Calculated properties

At the DFT-PBEsol level, Mn3FeB3C in #6 ((001) plane strained biaxially by +1.6%) shows a density of states within about 0.2 eV of the Fermi energy of 0.502 states/eV per atom, a spin polarization ratio near the Fermi energy of -43.43 %, a largest local magnetic moment (spin contribution) of 1.645 μ_B, a ΔE vs. the undeformed cell of 6.013 meV atom⁻¹ and a mean in-plane stress σ_∥ (positive = tensile) of 7.707 GPa.
According to PBEsol+SOC, URhAl in P-62m (+2.25% uniaxial strain along [0001], other dimensions held) has a magnetic moment of 0.51 μB per atom. Measurements on unstrained URhAl (P-62m) find a saturation moment per atom of 0.35 μB (single crystal, 2 K, SQUID magnetometry).
According to DFT-PBEsol, the sodium thorium antimonide Na2ThSb2 in #164 (strained +1.5% in shear between [1-100] and [11-20]) (remark: doubtful) has a m_h* (harmonic average over directions) of 0.385 m0.
According to DFT-PBEsol, the indium lead molybdenum oxide In2PbMo2O8 in #166 (remark: doubtful) has an electron band mass of 1.91 m0.
According to DFT-HSE06, the lanthanum scandium indium oxide La2ScInO6 in #14 (at a pressure of 3 GPa) has an atomic volume of 13.4 Å³ per atom.
At the vdW-DF-cx level, HfPtSe4 in C2/m shows a formation energy per atom of -0.79 eV atom⁻¹.
At the DFT-r2SCAN level, the gadolinium nickel phosphide GdNi2P2 in #139 (-1.6% axial strain in the [100] direction) shows a calculated E_g of 0.00 eV.
According to sX-LDA, Pt5S8Se2 in #164 (+3% axial strain in the [1-100] direction) has a calculated E_g of 0.24 eV.
According to DFT-PBEsol, the barium uranium copper oxide Ba2UCuO6 in #87 has a unit-cell parameter a of 5.697 Å, a lattice parameter c of 8.963 Å, a ρ_calc of 7.674 g/cm3 and an average distance from each atom to its closest neighbor of 2.161 Å.
At the DFT-r2SCAN level, Pb5Ge6C in #6 shows a density of states within about 0.4 eV of the Fermi energy of 0.388 states/eV per atom.
At the DFT-r2SCAN level, PdGeS in #29 ((010) plane strained biaxially by +1.5%) shows a median optical excitation energy of 2.231 eV, a ΔE vs. the undeformed cell of 6.045 meV atom⁻¹ and a mean in-plane stress σ_∥ (positive = tensile) of 3.757 GPa.
According to DFT (LDA), the magnesium iridium fluoride MgIrF6 in #148 has a density of states within about 0.2 eV of the Fermi energy of 0.880 states/eV per atom and a spin polarization ratio near the Fermi energy of -87.57 %.
According to DFT-HSE06, NbAg2 intermetallic in #191 (cell parameters taken from NbCu2) has a calculated E_g of 0.00 eV.
According to DFT (LDA), Ti3TaNb2GeSi2 in #38 has a calculated E_g of 0.00 eV.
According to r2SCANh, spinel nickel germanate (+3% axial strain in the [110] direction) has a largest local magnetic moment (spin contribution) of 1.708 μ_B. Measurements on unstrained Ni2GeO4 (cubic, Fd-3m) find an ordered moment of 2.2 μB (for Ni, 4.2 K).
At the PET-OMat-S (machine-learned potential) level, MnFeCo3Ni3 intermetallic in #38 shows a lowest optical-branch frequency at the BZ center (negative for an imaginary mode) of 128.0 cm⁻¹.
At the DFT-r2SCAN level, the hafnium cobalt germanide HfCo4Ge3 in #139 (remark: doubtful: it relaxed to a cell whose proportions differ from the given one's by over 8%) shows a formation energy per atom of -0.15 eV atom⁻¹.
According to DFT-r2SCAN, the strontium rhodium platinum silicide Sr2RhPt3Si4 in #115 has a bulk modulus B_0 of 123 GPa.
At the PET-OMAD-S (machine-learned potential) level, C14 YOs2 in P63/mmc (+3.6% biaxial strain in the (0001) plane, other dimensions held) shows a ΔE vs. the undeformed cell of 60.44 meV atom⁻¹ and a mean in-plane stress σ_∥ (positive = tensile) of 14.18 GPa.
According to DFT-HSE06, Lu2TeS in #160 has a density of states within about 0.2 eV of the Fermi energy of 0.139 states/eV per atom, a Voigt–Reuss–Hill shear modulus of 52.67 GPa, a Hill Young's modulus E_H of 130.9 GPa, an energy per atom referenced to the R-3m structure of -44.05 meV atom⁻¹, a Poisson's ratio (Hill) of 0.243 and a longitudinal acoustic velocity (polycrystalline average) of 4.117 km/s.
According to DFT (LDA), BaK2GeSSe3 in #1 (remark: doubtful: it includes the strain energy of another functional's geometry) has a formation energy per atom of -1.18 eV atom⁻¹.
According to DFT-PBEsol, the tantalum chromium aluminum carbide Ta2Cr2AlC3 in #194 ((0001) plane strained biaxially by +1%) has a density of states within about 0.4 eV of the Fermi energy of 0.476 states/eV per atom, a spin polarization ratio near the Fermi energy of 9.99 %, a largest local magnetic moment (spin contribution) of 1.050 μ_B, a ΔE vs. the undeformed cell of 2.721 meV atom⁻¹ and a mean in-plane stress σ_∥ (positive = tensile) of 4.133 GPa.
At the DFT (LDA) level, alpha-silicon nitride (strained +3.6% in shear between [0001] and [11-20]) shows a calculated smallest valence-to-conduction band gap at the same k-point of 4.495 eV. In the lab, unstrained Si3N4 (P31c) shows an optical gap of 5.6 eV (powder, diffuse reflectance edge).
At the SevenNet-l3i5 (machine-learned potential) level, BiSbSeTe2 in #5 (remark: doubtful: it relaxed to a cell whose proportions differ from the given one's by over 8%) shows a formation energy per atom of -0.15 eV atom⁻¹.
According to DFT-r2SCAN, Ti2Mo3 intermetallic in #12 has a ρ_calc of 8.033 g/cm3, an average distance from each atom to its closest neighbor of 2.688 Å, a unit-cell parameter a of 12.87 Å, a unit-cell parameter b of 4.451 Å, a lattice parameter c of 2.791 Å and a β (conventional cell) of 97.29 deg.
According to DFT-r2SCAN, rock-salt aluminum nitride (-0.75% axial strain in the [001] direction) has an atomic volume of 8.2 Å³ per atom. Measurements on unstrained AlN (P63mc) find a volume of 10.43 Å³/atom (diffraction).
According to DFT-r2SCAN, NbCo3NiAg intermetallic in #9 (remark: doubtful) has an energy relative to the ordered R3m structure of 6.465 meV atom⁻¹.
According to DFT-HSE06, Cs2FeBrF6 in #139 has a calculated E_g of 3.18 eV.
According to DFT-PBEsol, SnGe2SiO8 in Cmmm (-0.8% uniaxial strain along [010]) has an atomic volume of 9.6 Å³ per atom.
According to r2SCAN+D3(BJ), Hf2NbS5Te in #8 (-1% axial strain in the [100] direction) has an atomic volume of 22.6 Å³ per atom.
At the PET-OMat-S (machine-learned potential) level, the zirconium titanium selenide Zr3TiSe8 in #65 shows an atomic volume of 26.0 Å³ per atom.
At the DFT-PBEsol level, the iron iridium manganese silicide Fe4IrMnSi2 in #115 shows a ρ_calc of 9.729 g/cm3, an average distance from each atom to its closest neighbor of 2.412 Å, a unit-cell parameter a of 3.982 Å, a lattice parameter c of 5.669 Å and a Mn-site bond length averaged over the 8 nearest neighbours of 2.403 Å.